Compound; Symmetry; System; experimental value; Method; Remark; Result
AuGa3; Amm2; -; -; MACE-MPA-0 (machine-learned potential); without LO-TO splitting; highest phonon wavenumber at q = 0 (without LO–TO splitting) 152 cm⁻¹
YCu; Pm-3m; -; -; PBEsol; -; volume per atom 20.1 A^3/atom
tetragonal VLiF4; I4_1md, No. 109; under biaxial strain of +2.4% in the (100) plane; -; PBEsol; -; volume per atom 11.1 A^3/atom
MnFe2Pt3Ni6; Pmm2; -; -; r2SCAN; -; "density of electronic states g(E) within roughly 0.4 eV on either side of the Fermi level 0.524 states/eV per atom; spin polarization ratio near the Fermi energy -40.44 %; maximum site-projected spin moment 3.820 μ_B"
YCI; -; atomically thin sheet, isotropic in-plane strain of +2.4%; -; rSCAN; -; density of electronic states g(E) within roughly 0.2 eV on either side of the Fermi level 0.314 states/eV per atom
sidorenkite (MnNa3CPO7); -; uniaxial strain ∥ [010]: -1.6%; -; MACE-MPA-0 (machine-learned potential); -; "E_strain 0.799 meV atom⁻¹; stress along the uniaxial loading direction (positive for tension) -1.308 GPa"
rock-salt indium(III) nitride; -; -; InN (P63mc): volume = 15.39 Å³/atom (diffraction); CHGNet 0.3.0 (machine-learned potential); -; volume per atom 13.2 A^3/atom
BaSrHf2O6; Pmm2; +3% biaxial strain in the (100) plane, other dimensions held; -; PBE+rVV10L; doubtful; directionally averaged hole effective mass (harmonic mean) 1.666 mₑ
B6N5As; Amm2; -; -; revPBE+D3(BJ); -; theoretical E_g 0.00 eV
orthorhombic Zr2SrCaO6; Pmm2, No. 25; -; -; PBE; -; CBM effective mass 0.67 mₑ
rock-salt CaS; Fm-3m; -; smallest direct gap = 5.3 eV; PBE; -; theoretical smallest valence-to-conduction band gap at the same k-point 3.182 eV
rhombohedral Zn2AsBr; R3m, No. 160; -; -; PET-OMat-S (machine-learned potential); doubtful: it relaxed to a cell whose proportions differ from the given one's by over 8%; lowest optical phonon frequency at Γ (imaginary shown as negative) 45.42 cm⁻¹
trigonal Al3Ga5N8; P3m1, No. 156; uniaxial strain ∥ [1-100]: +0.5%; -; PBEsol; -; mean lateral strain ε_lat -0.123 %
Cu2In2S3Se; C2; -1.5% biaxial strain in the (001) plane; -; PBEsol; -; "lattice parameter a 12.30 Å; unit cell dimension b 5.470 Å; unit cell dimension c 5.643 Å; mass density 5.187 g/cc; average nearest-neighbor distance ⟨d_NN⟩ 2.336 Å; minimum distance from Cu to its nearest neighbors 2.260 Å"
trigonal tellurium; -; uniaxial strain ∥ [1-100]: +1%; unstrained Te (P3121): volume = 33.94 Å³/atom (diffraction); SevenNet-0+D3(BJ) (machine-learned potential); doubtful: this method may have relaxed the cell to another structure than the given one; volume per atom 31.0 A^3/atom
Ga2B2N3As; P-6m2; -; -; rev-vdW-DF2; -; CBM effective mass 0.18 mₑ
Zn2SnO4; Pbam; -; Zn2SnO4 (spinel, Fd-3m): density = 6.393 g/cm³ (X-ray density); r2SCAN; -; "lattice parameter a 5.198 Å; unit cell dimension b 9.592 Å; unit cell dimension c 3.259 Å; mass density 6.407 g/cc; average nearest-neighbor distance ⟨d_NN⟩ 1.957 Å; minimum distance from O to its nearest neighbors 1.933 Å"
monoclinic Sn2Se3S; Cm, No. 8; -; -; SevenNet-l3i5+D3(BJ) (machine-learned potential); -; "G_H 15.88 GPa; VRH-averaged elastic modulus E 40.47 GPa; ν_H 0.274"
rhombohedral AlFeO3; R32, No. 155; -; -; r2SCAN; -; maximum site-projected spin moment 3.786 μ_B
trigonal W2TeO9; P-3m1, No. 164; -; -; PBE; -; theoretical smallest valence-to-conduction band gap at the same k-point 2.088 eV
tetragonal Zn6MnV; P4/mmm, No. 123; -2.4% biaxial strain parallel to (001), zero out-of-plane strain; -; PBEsol; -; net magnetic moment μ 0.18 μB per atom
rock-salt cesium chloride; -; uniaxial strain ∥ [110]: +2%; unstrained CsCl (Pm-3m): static permittivity = 7.2 (table mostly at 300 K); RPBE; -; total (electronic + ionic) dielectric constant 8.1
δ′-niobium mononitride; -; uniaxial [0001] strain of +2%, laterally clamped; -; PBE; -; lowest optical phonon frequency at Γ (imaginary shown as negative) 162.9 cm⁻¹
rhombohedral BiHg2Br; R-3m, No. 166; -; -; PBE; without LO-TO splitting; highest phonon wavenumber at q = 0 (without LO–TO splitting) 74 cm⁻¹